Ti4CN in I-4m2, (100) surface plane, film thickness 6.2 Å by r²SCAN -> DOS within ~0.2 eV of EF 0.622 states/eV per atom
MoSTe, neutral Te(S) center in a sheet, supercell of 36 atoms by PBEsol (remark: doubtful) -> EA 3.44 eV
ordered Sc0.8In0.2N in R-3m by PET-MAD-S 1.6 (machine-learned potential) -> enthalpy of formation -1.77 eV per atom
PdCo2 in P-3m1 by PBE -> lattice parameter a 2.629 Å, lattice parameter c 6.301 Å, ρ 9.875 g/cc, mean NN distance 2.495 Å, separation of the closest pair of atoms 2.427 Å
Nb2W3Mo2 in C2/m, (100) surface plane, film thickness 14.8 Å by PBE -> DOS within ~0.2 eV of EF 0.700 states/eV per atom
hafnium tetrachloride (HfCl4) in P2/c by PBE+D3(BJ) -> lattice parameter a 6.308 Å, lattice constant b 7.387 Å, lattice parameter c 6.175 Å, ρ 3.899 g/cc, mean NN distance 2.376 Å, conventional unit cell angle β 108.6 ° [expt.: a = 6.327, b = 7.377, c = 6.2 Å (diffraction, on the paper's own axes), density 3.9 g/cm³]
Zr3CN2 in I4/mmm, (001) surface plane, film thickness 6.9 Å by r²SCAN -> WF 2.17 eV
gallium phosphide (GaP) in R-3m, (11-20) surface plane, film thickness 7.8 Å by PBE+D3(BJ) -> calculated minimum direct band gap 1.054 eV [expt.: bulk GaP (F-43m): smallest direct gap 2.8 eV]
osmium monosilicide (OsSi) in R3, +1% biaxial strain in the (111) plane by PBEsol0 -> calculated largest energy gap near the Fermi level 1.947 eV, calculated gap between the highest occupied and lowest unoccupied levels 1.947 eV [expt.: unstrained OsSi (P213): band gap 0.34 eV (direct)]
Ni3ZnPt2 in C2/m by PBE -> cell volume per atom 13.0 Å³/atom
ordered Sc0.5Ga0.5N in P3m1, (11-20) surface plane, film thickness 5.1 Å by LDA -> E_vac − E_VBM 4.39 eV
NbMoSe4 in Pmma, 2D form, layer count 1 by PBE+D3(BJ) -> cleavage energy Ecl 0.61 J m⁻²
L10 FePt in P4/mmm, (110) surface, 11.4 Å film by PBEsol -> γ_surf 2.56 J m⁻²
Si5PC2 in Cm, close pair by AM05 (remark: doubtful: it includes the strain energy of another functional's geometry) -> pair interaction energy (negative = attractive) -0.930 eV
GaSbP6 in R3m, (11-20) surface plane, film thickness 7.3 Å by PBEsol -> E_vac − E_VBM 5.03 eV
Sb6Se4Te5 in P1, neutral Te(Se) center (site 2 of 4), relative to the pure elements, supercell of 30 atoms by SevenNet-l3i5+D3(BJ) (machine-learned potential) -> formation energy E_f 0.31 eV
B4AlNSb4 in Cm, neutral Vac(Sb) center (site 4 of 4), relative to the pure elements, supercell of 30 atoms by r²SCAN -> formation energy E_f 4.93 eV
TiTaRu2 in P4/mmm, (110) surface plane, film thickness 8.7 Å by PBEsol -> WF 4.63 eV
phenacite-type germanium nitride, neutral Vac(Ge) center, supercell of 28 atoms by r²SCAN -> net magnetic moment of the simulation cell (spin only) 4 μB, highest spin moment of any atom 0.353 μB
wurtzite H4NF, S(N) center, 1 out of 6 by LDA (remark: doubtful) -> net magnetic moment of the simulation cell (spin only) 0.333 μB, highest spin moment of any atom 0.004 μB
NbSnSe2S2 in P2/m by PBE+D3(BJ) -> ρ 5.322 g/cc, mean NN distance 2.556 Å, lattice parameter a 5.749 Å, lattice constant b 3.545 Å, lattice parameter c 6.639 Å, conventional unit cell angle β 90.35 °
ordered FeTe0.5Se0.5 in R-3m, (11-20) surface plane, film thickness 7.3 Å by RPBE (remark: doubtful: it includes the strain energy of another functional's geometry) -> γ_surf 0.16 J m⁻²
CdSnP2 in R3m, In substituting for Sn, 1 in 7 by LDA -> DOS within ~0.4 eV of EF 0.172 states/eV per atom
rock salt lead telluride, neutral Pb(i) center, Te-rich limit, 32-atom supercell by r²SCAN -> formation energy E_f 3.82 eV
ordered Sn0.5Ge0.25Si0.25 in P3m1, (11-20) surface plane, 6.4-Å-thick slab passivated with hydrogen by PBE -> centre-to-centre vertical distance between the film's highest and lowest atoms other than hydrogen 4.601 Å, smallest separation between two non-hydrogen atoms 2.443 Å
ordered ZnSe0.8Te0.2 in R3m by PBEsol -> average electron effective mass 0.10 m₀
AgBiAsI in R3m, neutral As vacancy, 28-atom cell, from the pure elements by PET-OMAD-S+D3(BJ) (machine-learned potential) -> formation energy E_f 0.42 eV
Si4C3Ge in Amm2, neutral Vac(Si) center (next to 3 C), supercell of 32 atoms by PBEsol -> DOS within ~0.4 eV of EF 0.091 states/eV per atom
ordered NiSi0.5Ge0.5 in Pmc2_1 by PBE (remark: doubtful: it includes the strain energy of another functional's geometry) -> enthalpy of formation -0.34 eV per atom
PbGe3Se4, sheet by PET-OMAD-S (machine-learned potential) -> mixing energy relative to isostructural GeSe and PbSe sheets 17.74 meV atom⁻¹
ZrTe2 in P-3m1, sheet, 2 layers by PBE+D3(BJ) -> DOS within ~0.2 eV of EF 0.323 states/eV per atom
TiTaSi2 in Immm, (010) surface plane, film thickness 9.1 Å by MACE-MPA-0 (machine-learned potential) -> γ_surf 1.25 J m⁻²